Calculated properties

AuCu3-type TmPt₃ was studied in PBE+D3, where its a equals 4.041 Å. In experiments on TmPt3 (Pm-3m), a = 4.042 Å (ordered Cu3Au type).
GdFeO3-type YTiO₃ was studied in r2SCANh (remark: without LO-TO splitting), where its highest phonon wavenumber at q = 0 (without LO–TO splitting) equals 653 cm-1. Experimentally, it has a highest zone-centre phonon of 650 cm⁻¹ (single crystal, 80 K, polarized Raman scattering).
CsLaP₄O₁₂ in P2₁ was studied in HSE06+D3, where its calculated min. direct gap equals 7.26 eV.
K₄Si₂₃ in Pm-3n was studied in PBE0, where its mean atomic volume equals 20 Å³/atom. In experiments on it, the volume is 20.24 Å³/atom (diffraction).
Within AM05, CsLiSO4 in Pnma is found to have an a of 8.891 Å, a b-axis lattice constant of 5.493 Å and a c lattice constant of 9.650 Å. As measured, it has a = 8.809, b = 5.449, c = 9.444 Å (diffraction, on the paper's own axes).
Na₂Mg(CO₃)₂ in R-3 was studied in optB88-vdW, where its stiffness matrix element C33 equals 105 GPa, its stiffness matrix element C44 equals 24.5 GPa and its stiffness matrix element C66 equals 66.1 GPa.
BaMn₂P₂ in I4/mmm was studied in r2SCAN+D3, where its orientation-averaged shear modulus G equals 38.7 GPa, its Young's modulus of a randomly oriented polycrystal equals 94.7 GPa, its Poisson's ratio of a randomly oriented polycrystal equals 0.223, its stiffness matrix element C11 equals 129 GPa, its stiffness matrix element C12 equals 16.2 GPa and its stiffness matrix element C13 equals 32.7 GPa.
Within r2SCAN+D3, full-Heusler LiPd₂Ge is found to have an a of 5.983 Å. In the lab, it shows a = 6.008 Å (Heusler L21, 300 K, powder XRD).
Within SCAN, PtHg₂ in P4/mmm is found to have an a of 4.736 Å and a c lattice constant of 2.925 Å. Measurements on it find a = 4.68, c = 2.91 Å.
hexagonal WC in P-6m2 was studied in revPBE+D3, where its a equals 2.893 Å and its c lattice constant equals 2.827 Å. Experimentally, it has a = 2.906, c = 2.837 Å (hexagonal WC, ceramic, X-ray diffraction).
GaMo4S8 in F-43m was studied in optB88-vdW, where its Mo spin moment equals 0.16 Bohr magnetons.
Within BLYP, CuHg(SeO₃)₂ in P2₁/c (remark: it relaxed far from the starting structure) is found to have an a of 14.964 Å, a b-axis lattice constant of 14.510 Å, a c lattice constant of 8.257 Å and a lattice angle β of 98.05 °.